We ran SevenNet-l3i5 (machine-learned potential) on Ba$_2$O$_6$SnTa [P4/mmm] (biaxially strained by +1.2% in the (001) plane) and found that its mean atomic volume is 15.0 A^3/atom.
We ran PET-OMat-S (machine-learned potential) on NbO$_8$TaV$_2$ [Imm2] and found that its mean atomic volume is 11.6 A^3/atom.
When ordered AlP$_{0.75}$As$_{0.25}$ [Amm2] is calculated with r2SCAN+D4, the mean atomic volume is 20.9 A^3/atom.
We ran PBEsol on GaMo$_4$S$_4$Se$_4$ [Cm] (uniaxially strained by -2.25% along [001]) and found that its mean atomic volume is 18.3 A^3/atom.
We ran SevenNet-l3i5+D3(BJ) (machine-learned potential) on ordered Mg$_{0.5}$Hg$_{0.5}$Cl$_2$ [P$\bar{4}$m2] (remark: doubtful: it relaxed to a cell whose proportions differ from the given one's by over 8%) and found that its mean atomic volume is 27.5 A^3/atom.
We ran AM05 on AgPt [P$\bar{6}$m2] (uniaxially strained by +1.5% along [0001]) and found that its mean atomic volume is 15.8 A^3/atom.
When AlBN$_2$ [P3m1] (at p = 6 GPa) is calculated with rev-vdW-DF2, the mean atomic volume is 7.6 A^3/atom.
We ran PBE on MnCo2 [P-3m1] and found that its mean atomic volume is 10.5 A^3/atom.
When NTiW [P31m] is calculated with PET-MAD-S 1.6 (machine-learned potential), the mean atomic volume is 12.0 A^3/atom.
We ran PBEsol on AlGa$_3$O$_8$Zn$_2$ [R$\bar{3}$m] and found that its mean atomic volume is 10.2 A^3/atom.
We ran PET-OMAD-S (machine-learned potential) on SeTe [P4/mmm] (uniaxially strained by -0.75% along [110]) and found that its mean atomic volume is 26.1 A^3/atom.
We ran PBE on ordered W$_{0.5}$Mo$_{0.5}$Co$_3$ [P$\bar{6}$m2] (uniaxially strained by +1% along [11$\bar{2}$0]) and found that its mean atomic volume is 11.6 A^3/atom.
We ran GFN1-xTB (tight binding) on cubic boron arsenide [F$\bar{4}$3m] (biaxially strained by +1% in the (001) plane) and found that its mean atomic volume is 13.2 A^3/atom. As measured, unstrained BAs (F-43m) has a volume of 13.63 Å³/atom (diffraction).
When BiIn$_3$O$_6$ [R3] is calculated with PBEsol, the mean atomic volume is 13.6 A^3/atom.
When Pt$_2$SnTaTe$_8$ [P2/m] (biaxially strained by +1.5% in the (001) plane) is calculated with r2SCAN+D3(BJ), the mean atomic volume is 28.4 A^3/atom.
When PtSe$_8$Sn$_3$ [P$\bar{3}$m1] (biaxially strained by -0.8% in the (0001) plane) is calculated with rev-vdW-DF2, the mean atomic volume is 24.6 A^3/atom.